DFT results

Formula & Space group & System & Method & Remark & Result & measured \\
\hline
As$_{2}$Ir & P2$_{1}$/c, monoclinic & cell parameters taken from CoAs$_{2}$ & DFT-HSE06 & - & calculated VBM–CBM gap 1.56 eV & unstrained As2Ir (P21/c): optical gap = 1.0 eV (298 K, approximate) \\
CdHgO$_{2}$ & Pmmn, orthorhombic & - & rVV10 & - & ΔH$_{f}$ -0.74 eV per atom & - \\
LuNaPo$_{2}$ & R-3m, rhombohedral & +2.4% uniaxial strain parallel to [11-20] & DFT-PBEsol & - & calculated VBM–CBM gap 0.85 eV & - \\
PS$_{2}$ & C2, monoclinic & - & rVV10 & - & cell volume per atom 23.3 Å^3/atom & - \\
Hf$_{2}$N$_{2}$S & P6$_{3}$/mmc, hexagonal & - & DFT-PBEsol & - & elastic stiffness constant C$_{13}$ 108.0 GPa; elastic stiffness constant C$_{33}$ 284.9 GPa; elastic stiffness constant C$_{44}$ 87.29 GPa; Poisson's ratio from the Hill-averaged bulk and shear moduli 0.309; longitudinal wave speed c$_{L}$ in a polycrystal 5.397 km s⁻¹; speed of sound (shear waves, polycrystal) 2.835 km s⁻¹ & - \\
LiMg$_{3}$O$_{4}$Tl & Cm, monoclinic & - & DFT (LDA) & - & calculated smallest direct gap 2.843 eV & - \\
S$_{2}$V & R3m, rhombohedral & - & r2SCAN+D3(BJ) & - & DOS near E$_{F}$ (about ±0.2 eV) 0.239 states/eV per atom; average band velocity magnitude at E$_{F}$ 1.439 10⁵ m/s; spin polarisation near the Fermi level -72.62 %; max. atomic spin moment m$_{s}$ 0.956 μ_B & - \\
orthorhombic FeS$_{2}$ & - & under biaxial strain of +1.5% in the (001) plane & DFT-r2SCAN & - & cell length a 4.495 Å; lattice constant b 5.482 Å; c 3.358 Å; crystallographic density D$_{x}$ 4.816 g/cm3; ⟨d$_{NN}$⟩ 2.238 Å; shortest S–neighbor distance in the first coordination shell 2.229 Å & FeS2 (marcasite, Pnnm): a = 4.447, b = 5.429, c = 3.385 Å (single crystal, 160 K, Pnnm setting, single-crystal X-ray diffraction, on the paper's own axes); unstrained FeS2 (marcasite, Pnnm): density = 4.89 g/cm³ (from specific gravity) \\
HfZrPtSe6 & P3m1 & - & rev-vdW-DF2 & doubtful: the gap is so narrow that the bands may be crossed or inverted & calculated VBM–CBM gap 0.05 eV & - \\
Bi$_{2}$MgSr$_{2}$ & Cmc2$_{1}$, orthorhombic & - & DFT-HSE06 & - & calculated VBM–CBM gap 0.99 eV & - \\
Bi$_{4}$Rh$_{4}$SSe$_{3}$ & R3, rhombohedral & - & DFT-PBEsol & - & K$_{0}$ 122 GPa & - \\
anti-CdI2-type CTa$_{2}$ & - & +3.6% [11-20]/[1-100] shear strain & rSCAN & doubtful & average band velocity magnitude at E$_{F}$ 4.425 10⁵ m/s & - \\